Experiment gives unstrained IrSn2 (Fm-3m) a volume of 21.22 Å³/atom (diffraction). According to MS1, IrSn$_{2}$ [Fm$\bar{3}$m] (-1.5% biaxial strain in the (110) plane) has a volume of 21 Å^3/atom.
According to PBEsol, Zr$_{4}$GaB [P4/mcc] (at 5 GPa) has a volume of 17 Å^3/atom.